LDA (VWN) gives L12 AuAg3 in Pm-3m a Fermi velocity averaged over the Fermi surface of 10.41 10⁵ m/s.
PBEsol gives the molybdenum nickel phosphide MoNiP2 in P-3m1 (constrained to the CrNiP2 lattice) (remark: doubtful) a Fermi velocity averaged over the Fermi surface of 5.154 10⁵ m/s.
r²SCAN predicts that intermetallic TiTaRu2 in P4/mmm (-0.5% isotropic strain within the (001) plane) has a Fermi velocity averaged over the Fermi surface of 3.465 10⁵ m/s, an E(ε) − E(0) of 0.531 meV per atom and an average in-plane stress (tensile positive) of -1.325 GPa.
LAK predicts that hcp Ir (+1% isotropic strain within the (0001) plane) (remark: doubtful) has a Fermi velocity averaged over the Fermi surface of 5.018 10⁵ m/s and an E(ε) − E(0) of 4.796 meV per atom.
PBEsol gives α-Zr in P63/mmc (remark: doubtful) a Fermi velocity averaged over the Fermi surface of 3.084 10⁵ m/s.
revPBE gives delta-TaN a Fermi velocity averaged over the Fermi surface of 10.01 10⁵ m/s.
r²SCAN gives intermetallic NiCu in Pm-3m (pressurized to 12 GPa) a Fermi velocity averaged over the Fermi surface of 2.335 10⁵ m/s and a largest single-site spin moment (m_max) of 0.253 Bohr magnetons.
LDA predicts that intermetallic Au2CuSn in P4mm (remark: doubtful) has a Fermi velocity averaged over the Fermi surface of 9.361 10⁵ m/s.
rev-vdW-DF2 gives NiBNP in P-6m2 (remark: doubtful) a Fermi velocity averaged over the Fermi surface of 2.852 10⁵ m/s.
SCAN gives intermetallic PtBi in Pm-3m (remark: doubtful) a Fermi velocity averaged over the Fermi surface of 10.15 10⁵ m/s.
PBE gives intermetallic CoAgZn2 in P4/mmm (+1% isotropic strain within the (001) plane) a Fermi velocity averaged over the Fermi surface of 5.054 10⁵ m/s.
LDA predicts that the lanthanum zirconium bromide LaZrBr2 in R3m (-1% isotropic strain within the (0001) plane) has a Fermi velocity averaged over the Fermi surface of 1.106 10⁵ m/s, an E(ε) − E(0) of 1.169 meV per atom and an average in-plane stress (tensile positive) of -0.804 GPa.
SCAN gives NaTiNBr in R3m a Fermi velocity averaged over the Fermi surface of 2.480 10⁵ m/s and a largest single-site spin moment (m_max) of 0.838 Bohr magnetons.
LDA gives intermetallic AgCuAl2 in P4mm (remark: doubtful) a Fermi velocity averaged over the Fermi surface of 8.893 10⁵ m/s.
r2SCAN+SOC predicts that intermetallic Ta2PtCu in P4/mmm (remark: doubtful) has a Fermi velocity averaged over the Fermi surface of 3.727 10⁵ m/s.
rev-vdW-DF2 predicts that the zirconium selenide ZrSe2 in Fm-3m has a Fermi velocity averaged over the Fermi surface of 3.272 10⁵ m/s.
LAK gives B2 PdCu a Fermi velocity averaged over the Fermi surface of 4.821 10⁵ m/s.
PBE+D3(BJ) gives 1T-NbTe2 in P-3m1 (remark: doubtful) a Fermi velocity averaged over the Fermi surface of 4.552 10⁵ m/s.
vdW-DF predicts that In2AsN in P-4m2 (-3% equibiaxial strain in (001), other strain components zero) has a Fermi velocity averaged over the Fermi surface of 3.001 10⁵ m/s, an E(ε) − E(0) of 19.48 meV per atom and an average in-plane stress (tensile positive) of -4.643 GPa.
r²SCAN predicts that L12 Pd3Au (-2% isotropic strain within the (110) plane) (remark: doubtful) has a Fermi velocity averaged over the Fermi surface of 2.780 10⁵ m/s.
PBEsol predicts that Mn2SeTe in P3m1 (remark: not the ground state) has a Fermi velocity averaged over the Fermi surface of 1.446 10⁵ m/s, a G_VRH of 7.67 GPa, a Young's modulus E in the Hill approximation of 21.91 GPa, an elastic modulus C11 of 61.23 GPa, an elastic modulus C12 of 46.61 GPa and an elastic modulus C13 of 42.13 GPa.
LDA (VWN) predicts that the zirconium nitride ZrN in P63/mmc (remark: doubtful) has a Fermi velocity averaged over the Fermi surface of 4.638 10⁵ m/s.
PW91 gives WC-type VN in P-6m2 a Fermi velocity averaged over the Fermi surface of 2.425 10⁵ m/s.
PBE predicts that intermetallic CuNi3 in Pm-3m has a Fermi velocity averaged over the Fermi surface of 2.798 10⁵ m/s and a largest single-site spin moment (m_max) of 0.516 Bohr magnetons.
LDA gives intermetallic AgIn in P3m1 (ε_[0001] = +1.6%, uniaxial) a Fermi velocity averaged over the Fermi surface of 9.157 10⁵ m/s.
PBE gives the ruthenium nickel silicide RuNiSi2 in P4/mmm (remark: doubtful) a Fermi velocity averaged over the Fermi surface of 4.676 10⁵ m/s.
SCAN predicts that AuTlSeTe in P3m1 (pressurized to 2 GPa) has a Fermi velocity averaged over the Fermi surface of 2.767 10⁵ m/s.
PBE gives Heusler TiCo2Sn in Fm-3m (pressurized to 3 GPa) a Fermi velocity averaged over the Fermi surface of 3.319 10⁵ m/s, a largest single-site spin moment (m_max) of 1.040 Bohr magnetons, a direction-averaged Drude plasma frequency of 2.704 eV and a ⟨ρλ⟩ (orientational average) of 26.70 10⁻¹⁶ Ω m². Experimentally, TiCo2Sn (Fm-3m) at ambient pressure has an ordered moment of 1.03 μB (for Co, Moment per Co).
PBEsol gives intermetallic GdPtSn2 in P4/mmm (remark: doubtful) a Fermi velocity averaged over the Fermi surface of 5.654 10⁵ m/s.
PBE predicts that cubic VO (remark: not the ground state) has a Fermi velocity averaged over the Fermi surface of 3.064 10⁵ m/s, a spin polarisation near the Fermi level of 58.65 % and a largest single-site spin moment (m_max) of 1.602 Bohr magnetons.
PBE predicts that intermetallic AgSn in Pm-3m (remark: doubtful) has a Fermi velocity averaged over the Fermi surface of 11.86 10⁵ m/s.
PBEsol+D3(BJ) gives the bismuth antimonide BiSb in P4/mmm (starting from the Pm structure) (remark: doubtful) a Fermi velocity averaged over the Fermi surface of 12.90 10⁵ m/s.